DFT results

| Compound | Symmetry | Functional | Volume [Å³ per atom] | experiment |
|---|---|---|---|---|
| Ca16Pd3SnO24 | #10 | r2SCAN | 13.8 | - |
| NaVF6 | #148 | r2SCAN | 12.3 | - |
| TmBiO3 | R3c | r2SCAN | 15.3 | - |
| KTaSe3 | #160 | r2SCAN | 27.3 | - |
| Mn2TaO3F3 | P21 | r2SCAN+U | 12.8 | - |
| manganese silicon telluride | #163 | r2SCAN | 28.1 | - |
| Ni2Mn3O8 | C2/m | HSE06 | 9.9 | - |
| BeBP2 | #122 | r2SCAN | 13.3 | - |
| Ca3BrCl2F3 | #12 | PBE | 20.9 | - |
| NaVTe2 | #164 | PBE | 26.6 | - |
| MoSI | #11 | r2SCAN | 27.2 | - |
| LiIrF6 | #148 | r2SCAN | 12.3 | volume 12.60 Å³/atom (diffraction) |